* tetragonal Ag2La4O (I4/mmm, #139): MACE-MPA-0 (machine-learned potential) shear modulus (Hill average) 17.63 GPa, Young's modulus (Hill average) 47.66 GPa, elastic constant C11 80.12 GPa, elastic constant C12 44.05 GPa, elastic constant C13 39.77 GPa, elastic constant C33 74.61 GPa
* SrCaZnN2 (I4mm): HSE calculated smallest direct gap 1.732 eV
* monoclinic Ba4ClF7 (Pm, #6): BLYP+D3 electron effective mass 0.49 electron masses
* V3Si (P4/mmm): AM05 formation energy -0.38 eV per atom; vs experiment: V3Si (Pm-3n): formation enthalpy -185.6 kJ/mol, or -0.4809 eV/atom (powder, calorimetry)
* W3SSe5 (P3m1): rVV10 lowest optical phonon at the zone centre (negative if imaginary) 14.32 cm⁻¹
* VW2 (I4/mmm): RPA@r2SCAN formation energy -0.06 eV per atom
* Na2CO3 (P63/mcm): r²SCAN volume 10.7 Å³ per atom; vs experiment: Na2CO3 (C2/m): volume 11.39 Å³/atom (110 K, diffraction)
* AlBN2 (P-4m2): TM calculated band gap 3.05 eV
* Ca3NBi (P63/mmc): LDA volume 23.4 Å³ per atom; vs experiment: Ca3NBi (Pm-3m): volume 23.36 Å³/atom (diffraction)
* Fe2RuAl3 (P4/mmm): HSE (remark: doubtful: it relaxed to a cell whose proportions differ from the given one's by over 8%) magnetic moment 0.86 μB per atom
* InGa3Al2N6 (Cm): PBEsol+D3 electron effective mass 0.18 electron masses
* trigonal Hf2SSe2Te (P3m1, #156): r2SCAN+D3(BJ) lowest optical phonon at the zone centre (negative if imaginary) 20.30 cm⁻¹
* rhombohedral MoCr3Ti2 (R-3m, #166): r²SCAN formation energy 0.08 eV per atom
* rhombohedral Al4PtSi (R-3m, #166): GGA-PBEsol bulk modulus 106 GPa
* tetragonal Ta2SrK2O7 (I4/mmm, #139): HSE calculated band gap 3.54 eV; vs experiment: optical gap 3.8 eV (roughly, at an unstated temperature, by diffuse reflectance, on a powder)
* orthorhombic RhNiMg4 (Cmmm, #65): PET-OMat-S (machine-learned potential) shear modulus (Hill average) 36.93 GPa, Young's modulus (Hill average) 92.45 GPa, Poisson's ratio (Hill average) 0.252, longitudinal speed of sound in a polycrystal 5.136 km/s, transverse speed of sound in a polycrystal 2.959 km/s, elastic Debye temperature 380.6 K
* tetragonal AlBaSr2 (P4mm, #99): PBEsol+D3(BJ) density of states within about 0.2 eV of the Fermi level 0.936 states/eV per atom, mean Fermi velocity 2.597 10⁵ m/s
* tetragonal Mg3BN3 (P4/mmm, #123), [001] axis strained uniaxially by -1.2%: r²SCAN (remark: doubtful) lattice thermal conductivity along the c axis at 300 K 10.54 W/(m K)
* rhombohedral ZnNa4As2 (R-3m, #166): PET-MAD-S 1.6 (machine-learned potential) formation energy -0.56 eV per atom
* tetragonal AlCu2Ag (I-4m2, #119): PET-OMat-S (machine-learned potential) bulk modulus 117 GPa
* cubic RuTe2: r²SCAN Poisson's ratio (Hill average) 0.213, longitudinal speed of sound in a polycrystal 5.143 km/s, transverse speed of sound in a polycrystal 3.104 km/s, elastic Debye temperature 363.3 K
* Sc2MnFeAu8 (I4/mmm): r²SCAN formation energy -0.48 eV per atom
* Mo6ZnSi (Pm-3): r²SCAN density 9.421 g/cm³, mean distance to the nearest neighbour 2.514 Å, lattice constant a 4.904 Å, mean distance from the Zn site to its 12 nearest neighbours 2.744 Å
* trigonal SnSi5 (P3m1, #156), +1.5% isotropic strain within the (0001) plane: GFN1-xTB (tight binding) volume 23.9 Å³ per atom